| crystal | symmetry | theory | result | measured |
|---|---|---|---|---|
| RaRuF$_{6}$ | R$\bar{3}$m | r2SCAN | m$_{e}$* in the ab plane 26 m₀; m$_{e}$* along c 17 m₀ | - |
| Bi$_{3}$TaO$_{7}$ | P$\bar{1}$ | GW (G₀W₀@r²SCAN) | calculated E$_{g}$ (direct) 4.16 eV; Z factor at the valence band edge 0.77; QP renormalization factor Z$_{CBM}$ 0.81; calculated energy gap including spin-orbit interaction 3.56 eV; calculated min. direct gap (incl. SOC) 3.66 eV | - |
| Pd$_{2}$Zn | P2/m | r2SCAN | unscreened Drude plasma frequency ħω_p 5.52 eV; smallest principal Drude plasma energy ħω_p 4.74 eV; LSPR quality factor −ε′/ε″ (λ = 633 nm) 0.52; solar energy absorption of an opaque layer 34 %; VLT (10 nm film) 27 %; hyperbolic bandwidth 0.00 eV | - |
| LaCo$_{2}$Al$_{9}$ | P6/mmm | r2SCAN | CIE 1976 lightness 82; a* (CIELAB colour) 1; color parameter b* 8; colour coordinate C* (CIELAB) 8 | - |
| Na$_{5}$H$_{29}$I$_{2}$O$_{24}$ | P$\bar{1}$ | r²SCAN+rVV10 shifted to the HSE06 gap | lowest photon energy with direct absorption coefficient α$_{dir}$ ≥ 1 μm⁻¹ 4.74 eV; calculated energy difference ΔE (absorption onset minus band gap) 0.85 eV; lowest photon energy with direct absorption coefficient α$_{dir}$ ≥ 10 μm⁻¹ 5.35 eV; direct absorption coefficient at 589 nm 0.00 per μm; maximum theoretical PV efficiency for a 0.5-micrometer-thick absorber (direct absorption only) 0.0 % | - |
| AgBi$_{2}$PuO$_{8}$ | C2/m | r2SCAN | Fermi-level density of states 0.067 per eV per atom | - |
| Rb$_{3}$AgNp$_{2}$O$_{9}$ | P$\bar{3}$m1 | r²SCAN shifted to the HSE06 gap with spin–orbit coupling | refractive index perpendicular to the c axis at 589 nm 2.51; n$_{c}$(589 nm) 2.73 | - |
| Zn$_{4}$OS$_{3}$ | P$\bar{4}$3m | r2SCAN | C11 121 GPa; C12 76.1 GPa; C44 50.7 GPa | - |
| EuTiF$_{6}$ | Fm$\bar{3}$m | r2SCAN | V/N 19.2 Å³ per atom | - |
| Ti$_{5}$In$_{2}$Al | I4/mmm | r2SCAN | resistivity–mean free path product along the worst axis 46.5 ×10⁻¹⁶ Ω m² | - |
| beryllium sulfide (BeS) | P6$_{3}$mc | r2SCAN | rate of change of the band gap with pressure -21.4 meV/GPa; calculated change in band gap per unit volumetric strain 2.08 eV; calculated a$_{V}$ (lowest direct gap) 0.64 eV; bulk modulus −V(∂P/∂V) 97.4 GPa | BeS (F-43m): bulk modulus 105 GPa |
| YSc$_{5}$Ir$_{6}$ | Cmmm | r2SCAN | unscreened Drude plasma frequency ħω_p 4.36 eV; smallest principal Drude plasma energy ħω_p 3.71 eV; lowest plasmon energy 12.83 eV; LSPR quality factor −ε′/ε″ (λ = 633 nm) 0.82; solar energy absorption of an opaque layer 37 %; VLT (10 nm film) 43 % | - |
| Na2BaPbBr6 | R3 | r²SCAN+rVV10 | energy above the hull (EAH) 57 meV/atom; energy of cohesion 3.39 eV atom⁻¹; D$_{calc}$ 4.31 g/cm³; formation energy per atom including spin-orbit coupling -1.715 eV atom⁻¹ | - |
| rutile manganese dioxide | - | HSE06 | calculated band gap 1.76 eV | band gap 0.25 eV (pyrolusite) |
| Rb$_{4}$CaBr$_{6}$ | R$\bar{3}$c | r²SCAN+rVV10 | m$_{e}$* in the ab plane 0.40 m₀; m$_{e}$* along c 0.36 m₀ | - |
| NiPdS4 | C2/c | r²SCAN+rVV10 | Fermi-level density of states 0.066 per eV per atom | - |
| C5H5ClCuN3O2 | P21/c | r2SCAN | r2SCAN-calculated gap in the absence of spin-orbit effects 0.66 eV | - |
| cubic perovskite potassium cadmium fluoride | - | r2SCAN | shortest Cd–F bond length 2.19 Å; shortest K–F bond length 3.10 Å | - |
| C$_{11}$H$_{10}$CdN$_{2}$O$_{5}$ | P$\bar{1}$ | r²SCAN+rVV10 | m$_{h}$ at 16° to [001] 4.7 m₀; hole effective mass m$_{h}$* at 17° from the b* axis 18 m₀ | - |
| YRuGa2 | Pnma | r2SCAN | C11 164 GPa; C12 84.0 GPa; C13 103 GPa; C22 178 GPa; C23 98.1 GPa; C33 139 GPa | - |
| Pt3Ag2 | I4/mmm | r2SCAN | V/N 16.0 Å³ per atom | - |
| monoclinic RbTaO3 | C2/m | r2SCAN | average Rb Bader charge 0.87 e; average Ta Bader charge 2.99 e; average O Bader charge -1.29 e | - |
| BaGaAl | Cm | r2SCAN | average Ba Bader charge 1.13 e; average Ga Bader charge -1.26 e; average Al Bader charge 0.13 e | - |
| RaAl(BO$_{3}$)F$_{2}$ | P6$_{3}$/m | r²SCAN shifted to the HSE06 gap | refractive index in the long-wavelength limit 1.62; high-frequency relative permittivity 2.63; optical constant n at 589 nm 1.63; long-wavelength birefringence 0.033; Δn(589 nm) 0.034; Abbe's number 86 | - |
| RbKNpF$_{6}$ | P$\bar{3}$1c | HSE06 | calculated band gap 4.19 eV | - |
| Pb$_{3}$Po$_{2}$At$_{2}$ | C2/m | r²SCAN+rVV10 | average Pb Bader charge 0.69 e; average Po Bader charge -0.59 e; average At Bader charge -0.45 e | - |
| Ba2Pd2Ga | Fdd2 | r2SCAN | imaginary part of the interband dielectric function at 3 eV 8.6; imaginary part of the interband dielectric function at 5 eV 5.4 | - |
| C6H16ClN | P31c | r²SCAN+rVV10 | shortest H–N bond length 1.05 Å; shortest C–H bond length 1.09 Å; shortest H–Cl bond length 2.03 Å | - |
| Au$_{2}$HfBr$_{6}$ | C2/c | r²SCAN+rVV10 | energy above the hull (EAH) 44 meV/atom; energy of cohesion 3.46 eV atom⁻¹; D$_{calc}$ 6.34 g/cm³; formation energy per atom including spin-orbit coupling -0.861 eV atom⁻¹ | - |
| ErRu2Si2 | I4/mmm | r2SCAN | imaginary part of the interband dielectric function at 3 eV 10; imaginary part of the interband dielectric function at 5 eV 8.7 | - |
| Zr$_{12}$Co$_{6}$In | Im$\bar{3}$ | r2SCAN | abs(C$_{Q}$) for Co 67.3 MHz; max. NQR freq. (Co) 13.1 MHz; electric field gradient (EFG) V$_{zz}$ at indium nuclei 0.00 ×10²¹ V/m² | - |
| WMoBeB | Amm2 | r2SCAN | reflectance at a wavelength of 450 nm 47 %; reflectance at a wavelength of 550 nm 49 %; reflectance at a wavelength of 633 nm 48 %; reflectance at a wavelength of 650 nm 49 % | - |